DFT results

Calculations on AlCu2Ni (#216) with PET-OMat-S (machine-learned potential) yield a G_Hill of 33.87 GPa, an E_VRH of 94.50 GPa, a stiffness matrix element C11 of 151.9 GPa, a stiffness matrix element C12 of 149.4 GPa, a stiffness matrix element C44 of 106.8 GPa and a Hill-averaged Poisson ratio of 0.395. With PET-OMAD-S (machine-learned potential), we obtain for tungsten mononitride (#194) a formation enthalpy of -0.07 eV per atom. In experiments on WN (phase not stated), the formation enthalpy is -24 kJ/mol. Calculations on Ge3Si (#115) with PBEsol yield a stiffness matrix element C33 of 126.6 GPa, a stiffness matrix element C44 of 65.02 GPa, a Hill-averaged Poisson ratio of 0.212, a Vickers hardness (empirical model) of 8.050 GPa, a longitudinal acoustic velocity (polycrystalline average) of 5.604 km/s and a polycrystalline shear wave velocity of 3.388 km/s. Calculations on AlGaN2 (#123) with PBEsol yield a stiffness matrix element C33 of 402.3 GPa, a stiffness matrix element C44 of 255.0 GPa, a Hill-averaged Poisson ratio of 0.201, a longitudinal acoustic velocity (polycrystalline average) of 9.227 km/s, a polycrystalline shear wave velocity of 5.642 km/s and an elastic-constant Debye temperature TD of 896.1 K. Calculations on LiCdP (F-43m) (on the lattice of LiZnP) with B3LYP yield a calculated electronic band gap of 2.30 eV. In the lab, unstrained LiCdP (half-Heusler, F-43m) shows a band gap of 1.3 eV. With LDA, we obtain for fluorite-type Sn2Pt (under uniaxial strain of +3% in the [111] direction) an electronic DOS in a window of about ±0.2 eV centered on the Fermi energy of 0.361 states/eV per atom and a mean magnitude of the group velocity on the Fermi surface of 8.547 10⁵ m/s. Calculations on indium monophosphide (under uniaxial strain of -1.5% in the [001] direction) with SCAN yield an electron effective mass of 0.07 m₀. Experiment gives unstrained InP (F-43m) an electron mass of 0.077 m_e (at Γ). With PBE, we obtain for AlH3 (R-3c) (+2% biaxial strain in the (10-10) plane) an average volume per atom of 9.3 Å³ per atom. As measured, unstrained AlH3 (Pnnm) has a volume of 9.52 Å³/atom (293 K, diffraction). With PET-OMat-S+D3(BJ) (machine-learned potential), we obtain for lithium zinc thiophosphate (#82) a lattice thermal conductivity (κxx + κyy + κzz)/3 at 300 K of 3.817 W/m·K, a κL perpendicular to c at 300 K of 3.432 W/m·K, a κph ∥ c at 300 K of 4.587 W/m·K and a κl,avg (300 K, no isotope scattering) of 3.847 W/m·K. With BLYP, we obtain for A15 IrV3 an electronic DOS in a window of about ±0.2 eV centered on the Fermi energy of 0.709 states/eV per atom. With r2SCAN, we obtain for SiRuGe (#129) an electronic DOS in a window of about ±0.2 eV centered on the Fermi energy of 0.273 states/eV per atom, a G_Hill of 89.88 GPa, an E_VRH of 228.1 GPa, a stiffness matrix element C11 of 263.2 GPa, a stiffness matrix element C12 of 127.6 GPa and a stiffness matrix element C13 of 85.05 GPa. With r2SCAN, we obtain for Al2Nb4CN (#164) a formation enthalpy of -0.72 eV per atom. With rSCAN, we obtain for GaYN2 (#115) (at 2.5 GPa) a calculated electronic band gap of 0.83 eV. With PBEsol, we obtain for TiAg (P4/nmm) an average volume per atom of 16.4 Å³ per atom. When TiAg (P4/mmm) is measured, the volume is 17.17 Å³/atom (diffraction). With PBEsol, we obtain for lithium fluoride (+1.5% [001] uniaxial strain, lateral dimensions fixed) a mean nearest-neighbour distance of 2.003 angstrom, a shortest Li–neighbor distance in the first coordination shell of 2.003 angstrom and a distance from Li to its farthest first-shell neighbor of 2.033 angstrom. With PBE, we obtain for Al2CuRh (#225) a stiffness matrix element C44 of 93.98 GPa and a Hill-averaged Poisson ratio of 0.357.